When NaCl-type MgSe ((111)-plane biaxial strain: +2.4%) is calculated with PBEsol, the computed smallest direct gap is 2.047 eV. In the lab, unstrained MgSe (zincblende, F-43m) shows a band gap of 4.0 eV.
We ran GW (G0W0@PBE) on MgSiO3 ilmenite and found that its computed smallest direct gap is 8.903 eV. Experiment gives MgSiO3 (enstatite, Pbca) a band gap of 8.8 eV (300 K, normal-incidence specular reflectance).
We ran PBE on tetragonal perovskite PbTiO3 (+3.6% uniaxial deformation along [001]) and found that its computed smallest direct gap is 2.822 eV.
When InGaAlN3 (No. 156) (+1.2% uniaxial deformation along [0001]) is calculated with PBEsol, the computed smallest direct gap is 0.717 eV.
When HfSi2O6 (No. 21) is calculated with HSE06@PBE, the computed smallest direct gap is 7.018 eV.
When ordered Sc0.5Al0.5N (No. 12) (under +4.5% shear between [010] and [100]) is calculated with RPBE, the computed smallest direct gap is 1.768 eV.
When TiSn2SiO8 (P3m1) is calculated with r²SCAN, the computed smallest direct gap is 3.727 eV.
When ordered Hg0.5Zn0.5S (No. 156) (+0.8% uniaxial deformation along [0001]) is calculated with HSE06@PBE, the computed smallest direct gap is 1.263 eV.
When Al2O3 (No. 160) is calculated with GLLB-SC, the computed smallest direct gap is 7.240 eV. Measurements on Al2O3 (α (sapphire), R-3c) find a band gap of 8.8 eV.
When AgInAsI (No. 160) ((11-20)-plane biaxial strain: -4.5%) is calculated with rev-vdW-DF2 (remark: doubtful: the gap is so narrow that the bands may be crossed or inverted), the computed smallest direct gap is 0.109 eV.
We ran PBEsol on LaLuAl2O6 (No. 123) (P = 1.5 GPa) and found that its computed smallest direct gap is 3.595 eV.
When α-Rh2O3 ((0001)-plane biaxial strain: +3%) is calculated with r2SCAN+D3(BJ), the computed smallest direct gap is 0.998 eV. Experimentally, unstrained Rh2O3 (III, Pbca) has a band gap of 1.2 eV.
We ran rev-vdW-DF2 on ScGaAlN3 (P3m1) and found that its computed smallest direct gap is 2.564 eV.
When w-BN (-0.8% uniaxial deformation along [11-20]) is calculated with GLLB-SC, the computed smallest direct gap is 10.83 eV. As measured, BN (hexagonal layered, P63/mmc) has a smallest direct gap of 6.36 eV (film, 300 K, photocurrent excitation spectroscopy).
We ran GW (G0W0@PBE) on Hf2TiO6 (No. 164) and found that its computed smallest direct gap is 3.587 eV.
We ran LDA on In2GaAlAs4 (No. 25) and found that its computed smallest direct gap is 0.245 eV.